In experiments on BaRuO3 (R-3m), the volume is 13.78 Å³/atom (diffraction). At the r²SCAN level, 3C-barium ruthenate shows a volume per atom of 13.0 Å^3/atom. According to GGA-PBEsol, TaBiBa₂O₆ (space group R-3, no. 148) (uniaxially strained by -1% along [0001]) has a volume per atom of 15.6 Å^3/atom. Experimentally, ZnGeN2 (Pna21) has a volume of 11.40 Å³/atom (diffraction). At the PET-OMat-S (machine-learned potential) level, ZnGeN₂ (zinc germanium nitride) (space group P3m1, no. 156) shows a volume per atom of 12.0 Å^3/atom. According to GGA-PBEsol, Sn₂CuAu (space group P-3m1, no. 164) (uniaxially strained by +2.4% along [0001]) has a volume per atom of 20.4 Å^3/atom. At the rev-vdW-DF2 level, SnI2 (space group Pnma) shows a volume per atom of 39.6 Å^3/atom. According to GGA-PBE, TaHfSi (space group Amm2, no. 38) (uniaxially strained by +3% along [010]) has a volume per atom of 17.7 Å^3/atom. According to PBE+D3(BJ), CdMgTe₂ (space group P-4m2, no. 115) has a volume per atom of 33.5 Å^3/atom. According to GGA-PBE, NiVF (space group R3m, no. 160) has a volume per atom of 11.6 Å^3/atom. At the rSCAN level, NbBiRb₂O₆ (space group Fm-3m, no. 225) shows a volume per atom of 14.2 Å^3/atom. According to GGA-PBE, PtSn₃S₈ (space group R-3m, no. 166) (-0.8% biaxial strain parallel to (0001)) has a volume per atom of 23.4 Å^3/atom. At the PET-OMat-S (machine-learned potential) level, Ni2InSb (space group Fm-3m) (at 4 GPa) shows a volume per atom of 15.8 Å^3/atom. Experiment gives Bi2GdO4I (P4/mmm) at ambient pressure a volume of 18.45 Å³/atom (diffraction). At the GGA-PBEsol level, Bi₂GdO₄I (space group P4/mmm, no. 123) (under 6 GPa) shows a volume per atom of 16.9 Å^3/atom. When unstrained BaZrO3 (Pm-3m) is measured, the volume is 14.73 Å³/atom (diffraction). According to GGA-PBE, cubic barium zirconate (-2% biaxial strain parallel to (111)) has a volume per atom of 14.7 Å^3/atom. According to r2SCAN+rVV10, WNi (space group P4/mmm) has a volume per atom of 13.0 Å^3/atom. According to PBEsol+D3(BJ), GeC (germanium carbide) (space group P6₃/mmc, no. 194) (initially NiAs-type) has a volume per atom of 10.2 Å^3/atom. At the GGA-PBEsol level, Cd₂SSe (space group P4/mmm, no. 123) shows a volume per atom of 21.1 Å^3/atom. According to EAM (force field), Cu₂AgNi (space group I-4m2, no. 119) (uniaxially strained by +1.2% along [110]) has a volume per atom of 13.3 Å^3/atom. At the r²SCAN level, GaIn₅N₆ (space group P3m1, no. 156) (uniaxially strained by -1% along [11-20]) shows a volume per atom of 14.9 Å^3/atom. In experiments on unstrained CdS (P63mc), the volume is 25.12 Å³/atom (diffraction). At the SevenNet-l3i5+D3(BJ) (machine-learned potential) level, wurtzite cadmium sulfide (space group P6₃mc, no. 186) (+2% biaxial strain parallel to (10-10)) shows a volume per atom of 25.6 Å^3/atom. According to PW91, Nb₅Ta (space group P2/m, no. 10) has a volume per atom of 18.2 Å^3/atom. According to GGA-PBEsol, Sr₃BaF₈ (space group R-3m, no. 166) has a volume per atom of 16.9 Å^3/atom. At the GGA-PBE level, Y₂CaGe₂ (space group P4/mbm, no. 127) shows a volume per atom of 24.9 Å^3/atom. When CdCr2O4 (Fd-3m) is measured, the volume is 11.34 Å³/atom (diffraction). At the r²SCAN level, spinel CdCr2O4 (space group Fd-3m) (spins ferromagnetic) shows a volume per atom of 11.5 Å^3/atom. According to PET-OMat-S (machine-learned potential), Ti2TaNbRu4 (space group P4/mmm) has a volume per atom of 15.4 Å^3/atom. At the GGA-PBE level, SrPbTi2O6 (space group Amm2) shows a volume per atom of 12.7 Å^3/atom. According to GGA-PBE, AlGa₂InSb₄ (space group R3m, no. 160) (+2% biaxial strain parallel to (11-20)) has a volume per atom of 32.6 Å^3/atom. At the AM05+U level, CuGaSSe (space group Cc) (-1.2% biaxial strain in the (100) plane) shows a volume per atom of 19.7 Å^3/atom. According to PET-OMAD-S (machine-learned potential), LaAgPb5 (space group P4/mmm) (-0.75% biaxial strain in the (001) plane) has a volume per atom of 28.9 Å^3/atom. Experiment gives Cu2GeSe3 (Cc) a volume of 21.48 Å³/atom (293 K, diffraction). At the GGA-PBEsol level, Cu₂GeSe₃ (copper germanium selenide) (space group Cc, no. 9) shows a volume per atom of 21.3 Å^3/atom. Experiment gives unstrained NbO2 (I41/a) a volume of 11.72 Å³/atom (diffraction). At the r²SCAN level, NbO₂ (niobium dioxide) (space group I4₁/amd, no. 141) (-1% biaxial strain parallel to (001)) shows a volume per atom of 11.6 Å^3/atom. According to GGA-PBE, A15 Ta₃Si (uniaxially strained by -1.5% along [110]) has a volume per atom of 16.8 Å^3/atom. According to GGA-PBE, Ga4Al2N5P (space group P3m1) (+2.4% biaxial strain in the (0001) plane) has a volume per atom of 13.1 Å^3/atom.